Calculated properties

Within PBEsol+D3, an isolated sheet of GaSF (space group No. 58) (2-layer) is found to have a theoretical Eg of 3.6 eV. Cd4S3Se (space group No. 47) was studied in HSE03, where its theoretical Eg equals 0.6 eV. Within hybrid DFT (HSE06), Ga6PAs5 (space group C2) is found to have a theoretical Eg of 1.5 eV. Within DFT-PBEsol, Y2Ni6AlTl3 (space group No. 12) is found to have a theoretical Eg of 0.0 eV. The (110) surface of CoNiSi (space group Pnma) (4.4 Å film) was studied in HSE03, where its theoretical Eg equals 0.0 eV. Within DFT (LDA), LaCuNiGe2 (space group No. 129) is found to have a theoretical Eg of 0.0 eV. a ThNiAl(10-10) slab (space group No. 189) (film thickness 6.0 Å) was studied in HISS+SOC, where its theoretical Eg equals 0.0 eV. a UAsS(0 0 1) slab (space group No. 129) (film thickness 7.9 Å) was studied in HISS, where its theoretical Eg equals 0.0 eV. In experiments on bulk UAsS (P4/nmm), the band gap is 0 eV (a metal, no gap). A sheet of ZrF4 (space group Ccce) (1 layer) was studied in HSE06+D3, where its theoretical Eg equals 7.9 eV. The (100) surface of Ti3Au4 (space group I4/mmm) (6.7 Å film) was studied in DFT (r2SCAN) (remark: doubtful), where its theoretical Eg equals 0.0 eV. Within r2SCAN+SOC, a Nb2CN(11-20) slab (space group No. 194) (film thickness 6.2 Å) is found to have a theoretical Eg of 0.0 eV. An isolated sheet of zirconium tungstate (space group No. 164) (1 monolayer) was studied in mBEEF, where its theoretical Eg equals 3.9 eV. As measured, bulk ZrW2O8 (P213) has a band gap of 4.0 eV.